DFT results

Calculations on ordered ZrGe₀.₅Si₀.₅O₄ in Pm with rigid-ion Morse (force field) yield a V/N of 10.8 Å³ per atom. Calculations on a sheet of SnSb2Se2Te2 with PBE+D3(BJ) yield an a of 4.168 Å, a mean NN distance of 2.923 Å and a thickness between the outermost atoms of 10.61 Å. With PBE, we obtain for BiSb in P2/m (3 + 3 superlattice) an average distance d_avg from Bi to the 3 nearest atoms of 3.070 Å and an average distance d_avg from Sb to the 3 nearest atoms of 2.992 Å. Calculations on HfZrO4 in I-4m2 (1 + 1 superlattice) with PBEsol yield a mass per unit volume of 6.602 g/cm³, a mean NN distance of 2.057 Å, an a of 3.986 Å, a length of lattice vector c of 10.56 Å, an average distance d_avg from Zr to the 6 nearest atoms of 2.092 Å and an average distance d_avg from Hf to the 6 nearest atoms of 2.072 Å. With PBE, we obtain for CoCu₂Ni in P2/c (m/n superlattice, m = 2, n = 2) an average distance d_avg from Co to the 12 nearest atoms of 2.509 Å and an average distance d_avg from Ni to the 12 nearest atoms of 2.512 Å. With HSE06@PBE, we obtain for a freestanding sheet of SSeSi (parallel bilayer, Se-on-S stacking) a computed electronic band gap of 0.99 eV. With PBEsol, we obtain for SnPb3Se4 in R3m a V/N of 28.1 Å³ per atom. With PBE, we obtain for BrClF₄La₄Sb₂ in Pmm2 (m/n superlattice, m = 1, n = 1) a Hill shear modulus of 12.26 GPa and an E_VRH of 34.30 GPa. Calculations on AlAsBN in P-6m2 with LDA (remark: doubtful: it includes the strain energy of another functional's geometry) yield a formation enthalpy of -0.32 eV atom⁻¹. Calculations on double perovskite Ba₂MnO₆W with HSEsol yield a largest local spin magnetic moment μ_spin of 4.529 Bohr magnetons. Measurements on it find an ordered moment of 4.5 μB (for Mn, give or take 0.1, at 2 K, by neutron diffraction, on a powder). Calculations on GaSnTi₄ in P-3m1 (m/n superlattice, m = 2, n = 2) with PBEsol yield a mass per unit volume of 6.314 g/cm³, a mean NN distance of 2.665 Å, an a of 4.592 Å, a length of lattice vector c of 10.94 Å, an average distance d_avg from Sn to the 11 nearest atoms of 2.873 Å and an average distance d_avg from Ga to the 11 nearest atoms of 2.824 Å. With PBEsol, we obtain for ordered TiMo₀.₅W₀.₅C in P3m1 (m/n superlattice, m = 1, n = 1) a formation enthalpy of -0.51 eV atom⁻¹. Calculations on Be₄CuMg in F-43m with PBE yield a formation enthalpy of -0.02 eV atom⁻¹. Calculations on ordered Hf₀.₅Zr₀.₅Ta₀.₅Nb₀.₅Se₄ in P2/m (m/n superlattice, m = 1, n = 1) with r²SCAN+D3(BJ) yield an average DOS within approximately ±0.4 eV of the Fermi level of 0.411 states/eV per atom. Calculations on a sheet of CoO2 (two layers, turned 180°, O over O) with HSE03 yield a largest local spin magnetic moment μ_spin of 1.137 Bohr magnetons. Calculations on ZnHgSTe in P3m1 with PET-OMat-S (machine-learned potential) yield a V/N of 28.2 Å³ per atom. With HSE06, we obtain for a sheet of ScSbTe3 a computed electronic band gap of 1.41 eV. Calculations on AgLaO₂ in R-3m with PBEsol yield a computed electronic band gap of 2.97 eV. With PBE+D3(BJ), we obtain for a freestanding sheet of GaTe a conduction band minimum below the vacuum level of 3.79 eV. Calculations on a sheet of WSSe (two layers, turned 180°, S over W) with PBE (remark: doubtful) yield an IP of 4.18 eV. With PBEsol, we obtain for NbVW2Ge4Si4 in Pmma (2 + 2 superlattice) (remark: doubtful: it includes the strain energy of another functional's geometry) a formation enthalpy of -0.31 eV atom⁻¹. With non-SCC DFTB+LJ (tight binding), we obtain for a freestanding sheet of MoS₂ a computed E_g (direct) of 2.207 eV. Calculations on a sheet of TlGaSeTe with r²SCAN+D3(BJ) (remark: doubtful: it includes the strain energy of another functional's geometry) yield a formation enthalpy of -0.25 eV atom⁻¹. With r2SCAN, we obtain for ordered Cd₀.₅Hg₀.₅S₀.₅Se₀.₅ in R3m (remark: doubtful: the gap is so narrow that the bands may be crossed or inverted) a computed electronic band gap of 0.14 eV. With PET-OMat-S+D3(BJ) (machine-learned potential), we obtain for 2H-Se₂W a B_0 of 57 GPa. Experiment gives it a bulk modulus of 72 GPa. With PBEsol, we obtain for Ge₄NiPdPt₂ in Pm (m/n superlattice, m = 1, n = 1) an average DOS within approximately ±0.4 eV of the Fermi level of 0.311 states/eV per atom. Calculations on CoGe₂NiSi₂ in R3m (m/n superlattice, m = 2, n = 2) with MACE-MPA-0 (machine-learned potential) yield a Debye characteristic temperature from elastic data of 389.7 K. Calculations on ordered Al₀.₅In₀.₂₅Ga₀.₂₅P₀.₅As₀.₅ in P3m1 (m/n superlattice, m = 3, n = 3) with PBE yield a mass per unit volume of 3.968 g/cm³, a mean NN distance of 2.431 Å, an a of 4.056 Å, a length of lattice vector c of 39.69 Å, an average distance d_avg from Ga to the 4 nearest atoms of 2.465 Å and an average distance d_avg from In to the 4 nearest atoms of 2.562 Å. With PBEsol, we obtain for Sc2AlGaN4 in Cm (1 + 1 superlattice) an average distance d_avg from Al to the 6 nearest atoms of 2.104 Å and an average distance d_avg from Ga to the 6 nearest atoms of 2.168 Å. With MACE-MPA-0+D3(BJ) (machine-learned potential), we obtain for ordered Sr₃Sn₀.₅Ge₀.₅O in P4/mmm (m/n superlattice, m = 1, n = 1) a formation enthalpy of -1.61 eV atom⁻¹. With PET-OMat-S (machine-learned potential), we obtain for Ni₂PtRuSi₄ in Pm a formation enthalpy of -0.55 eV atom⁻¹. Calculations on HfTiZr2N4 in Pmm2 (2 + 2 superlattice) with PBEsol yield a formation enthalpy of -1.88 eV atom⁻¹.